Computed values

- NbAu₇ [Fm3̄m]: GGA-PBEsol (remark: doubtful: a missing or small moment may come from starting with too little spin, or none) density of states within about 0.2 eV of the Fermi energy 1.133 states/eV per atom
- Rh₃Pb₂S₂ [R3̄m], ε_biax = -1.6% in the (0001) plane: r²SCAN lattice parameter a 5.657 angstrom, lattice parameter c 14.16 angstrom, calculated density 9.991 g/cc, average nearest-neighbor distance 2.469 angstrom, d_min(Rh–first shell) 2.317 angstrom, distance from rhodium to the furthest atom in its first coordination sphere 2.317 angstrom; vs experiment: unstrained Rh3Pb2S2 (R-3m): a = 5.696 Å (293 K, X-ray diffraction); unstrained Rh3Pb2S2 (rhombohedral, R-3m): density = 10.08 g/cm³ (calculated from X-ray cell)
- BaZn₂Si₂O₇ [Cmcm], [100]–[001] shear strain: +1.5%: r²SCAN average nearest-neighbor distance 1.762 angstrom, d_min(Zn–first shell) 1.944 angstrom, distance from zinc to the furthest atom in its first coordination sphere 1.987 angstrom
- Pt₃CuAl₂ [P3m1]: LDA atomic volume 14.1 A^3/atom
- InGaNSb [P3m1], at the lattice parameters of InAlNSb: WC (remark: doubtful: the k-mesh, or the interpolation on it, may be too coarse) density of states within about 0.2 eV of the Fermi energy 0.262 states/eV per atom
- BaAl₄O₇ [C2/c]: rigid-ion Morse (force field) compression modulus 91 GPa
- C7H7BrN2S [P-1], at 2 GPa: LDA electron effective mass m* 2.20 m_e
- CaSnSeO6 [P312]: DD-PBE0 calculated Eg^dir 5.305 eV
- Gd3Pd3AlGa2 [Amm2]: PET-OMat-S (machine-learned potential) (remark: without LO-TO splitting) highest optical phonon frequency at Γ 236 cm⁻¹
- BaBiCuS₃ [Cmcm]: MACE-MPA-0 (machine-learned potential) atomic volume 25.1 A^3/atom
- BAl₃P₃As [P3m1]: GGA-PBEsol (remark: without LO-TO splitting) highest optical phonon frequency at Γ 684 cm⁻¹
- InSbSSe₂ [P3m1], +1% strain applied along the [112̄0] axis: r²SCAN+D3(BJ) atomic volume 25.4 A^3/atom
- EuPd₃B [Pm3̄m]: GGA-PBEsol density of states within about 0.2 eV of the Fermi energy 2.031 states/eV per atom, spin polarization near the Fermi level 62.33 %, maximum local spin moment 6.446 μB
- Pd₆NiAg [P4/mmm]: EAM (force field) elastic tensor component C44 66.93 GPa, Poisson's ratio (Voigt–Reuss–Hill average) 0.379, longitudinal wave speed cL in a polycrystal 4.561 km s⁻¹, speed of sound (shear waves, polycrystal) 2.012 km s⁻¹, Debye temperature ΘD from the average sound velocity 276.6 K
- NbTaGe [P4/nmm]: PBEsol+DMFT largest persistent d-electron local moment in the paramagnet 0.078 μB, maximum equal-time d-shell moment 1.736 μB, quasiparticle mass enhancement 1.078
- Sn₄TeS₇ [P3m1]: r²SCAN+D3(BJ) orientationally averaged effective hole mass (harmonic average) 0.521 m_e